Computed values

Experimentally, TiRu (Pm-3m) has a formation enthalpy of -154 kJ/mol (by calorimetry). PW91 gives CsCl-type TiRu an E$_{form}$ of -0.76 eV atom⁻¹. PBEsol gives AlRuNi (P3m1) a V/N of 12.6 Å^3/atom. Experiment gives SnAu5 (R32) a volume of 17.88 Å³/atom (diffraction). PBEsol gives SnAu$_{5}$ (R32) a V/N of 17.9 Å^3/atom. r²SCAN gives CuIr$_{3}$ (P$\bar{6}$m2) a Debye temperature from elastic constants of 360.5 K. LDA gives Ta$_{2}$PbO$_{6}$ (P$\bar{3}$1m) a hole effective mass (harmonic mean over directions) of 0.660 m_0, a Hill shear modulus of 48.96 GPa, a Young's modulus (Voigt–Reuss–Hill average) of 128.4 GPa, a second-order elastic constant C$_{11}$ of 261.7 GPa and a second-order elastic constant C$_{12}$ of 138.6 GPa. BLYP predicts that AgMo$_{3}$ (Pm$\bar{3}$n) has a mean density of states in a window of roughly ±0.2 eV centred on E$_{F}$ of 0.905 states/eV per atom. PET-OMAD-S (machine-learned potential) gives 3C-SiC (F-43m) a relative energy E$_{rel}$ vs. the P63mc (form 1) polymorph of -1.54 meV/atom. GFN1-xTB (tight binding) predicts that zinc-blende SiGe (F-43m) has a V/N of 23.1 Å^3/atom. PET-OMat-S (machine-learned potential) gives ZnLa (Pm$\bar{3}$m) ((110) in-plane biaxial strain of -1%) a strain-induced change in total energy of 1.426 meV/atom and an average in-plane stress (σ$_{xx}$ + σ$_{yy}$)/2 (tensile > 0) of -0.894 GPa. PBEsol gives BaSrTe2 (P4/mmm) a transverse wave speed c$_{T}$ in a polycrystalline solid of 1.954 km/s and a Debye temperature from elastic constants of 190.3 K. r²SCAN predicts that cristobalite-like BPO$_{4}$ has a CBM effective mass of 0.56 m_0. PET-MAD-S 1.6 (machine-learned potential) predicts that NbVC (I$\bar{4}$m2) has an E$_{form}$ of -0.43 eV atom⁻¹. When AlCu (C2/m) is measured, the volume is 14.03 Å³/atom (diffraction). r²SCAN predicts that AlCu (P3m1) has a V/N of 13.5 Å^3/atom. PBEsol gives ZrHfCSi (P4/mmm) a product of resistivity and electron mean free path, averaged over directions of 31.80 10⁻¹⁶ Ω m², a basal-plane ρλ of 28.66 10⁻¹⁶ Ω m², an out-of-plane (c-axis) ρλ product of 40.74 10⁻¹⁶ Ω m², a VRH Poisson's ratio of 0.253, a polycrystalline longitudinal sound velocity of 5.920 km/s and a transverse wave speed c$_{T}$ in a polycrystalline solid of 3.405 km/s. PBEsol gives Al$_{2}$InAs$_{2}$Sb (I$\bar{4}$m2) (at the lattice parameters of GaAl$_{2}$As$_{2}$Sb) a hole effective mass (harmonic mean over directions) of 0.169 m_0. PBEsol predicts that ordered Zn$_{0.5}$Cd$_{0.5}$Te (P$\bar{4}$m2) has a mass per unit volume of 5.793 g/cm³, a mean nearest-neighbor separation of 2.686 angstrom, an average distance between Cd and its 4 nearest neighbours of 2.797 angstrom and an average distance between Zn and its 4 nearest neighbours of 2.650 angstrom. LDA predicts that SnPdMgAg (F$\bar{4}$3m) has a second-order elastic constant C$_{44}$ of 58.26 GPa and a VRH Poisson's ratio of 0.389. HSE06@PBE gives Ca6AsP2I3 (C2/m) a theoretical E$_{g}$ of 2.36 eV. PBEsol gives Ta$_{2}$TiC$_{3}$ (I4/mmm) a mean density of states in a window of roughly ±0.2 eV centred on E$_{F}$ of 0.308 states/eV per atom, a Drude ħω_p (rms average over x, y and z) of 6.732 eV, a basal-plane Drude plasma energy ħω_p of 6.766 eV, an intraband plasma frequency ω$_{p}$ (E ∥ c) of 6.662 eV, a product of resistivity and electron mean free path, averaged over directions of 8.621 10⁻¹⁶ Ω m² and a basal-plane ρλ of 8.686 10⁻¹⁶ Ω m². Stillinger-Weber (force field) gives Hg4TeS3 (P-43m) a V/N of 27.1 Å^3/atom. PET-OMAD-S (machine-learned potential) gives AlBaSi (P$\bar{6}$m2) (at the lattice parameters of BaAlGe) a Hill shear modulus of 33.64 GPa, a Young's modulus (Voigt–Reuss–Hill average) of 79.76 GPa, a second-order elastic constant C$_{11}$ of 100.9 GPa, a second-order elastic constant C$_{12}$ of 26.88 GPa, a second-order elastic constant C$_{13}$ of 18.45 GPa and a second-order elastic constant C$_{33}$ of 63.08 GPa. PBE+D3 predicts that MgGeN$_{2}$ (P3m1) ((0001) in-plane biaxial strain of +1.5%) has a V/N of 12.5 Å^3/atom. In the lab, Li2Se (Fm-3m) shows a volume of 18.05 Å³/atom (diffraction). PBEsol gives antifluorite Li$_{2}$Se (Fm$\bar{3}$m) a V/N of 17.5 Å^3/atom. Experiment gives LaRbO2 (R-3m) a volume of 19.82 Å³/atom (diffraction). PBEsol gives LaRbO$_{2}$ (R$\bar{3}$m) a V/N of 19.3 Å^3/atom.